As measured, BiO2 (C2/c) has a volume of 13.98 Å³/atom (diffraction).
Task: estimate the PBEsol result for bismuth dioxide (BiO2) (C2/c).
Answer: atomic volume 14 Å³ per atom

Q: What does PBEsol give for GeSiSn2 (R-3m) (+2.4% biaxial strain in the (11-20) plane)?
A: The atomic volume is 29 Å³ per atom.

Task: estimate the HSE06 result for Ca3GeO5 (P-43m).
Answer: atomic volume 14 Å³ per atom

Q: What does GAM give for Hg2SSe3Zn2 (P3m1) (+2.4% biaxial strain in the (0001) plane)?
A: The atomic volume is 29 Å³ per atom.

Q: What does PBEsol give for MgPb4SSe4 (I4/m)?
A: The atomic volume is 26 Å³ per atom.

Task: estimate the PBEsol result for Cu2GaInS4 (I-42m).
Answer: atomic volume 20 Å³ per atom

Q: What does PET-OMat-S (machine-learned potential) give for InGa3Al2N6 (R3) (-1% biaxial strain in the (11-20) plane)?
A: The atomic volume is 12 Å³ per atom.

Q: What does r2SCAN give for AgCrTa2 (P4/mmm)?
A: The atomic volume is 16 Å³ per atom.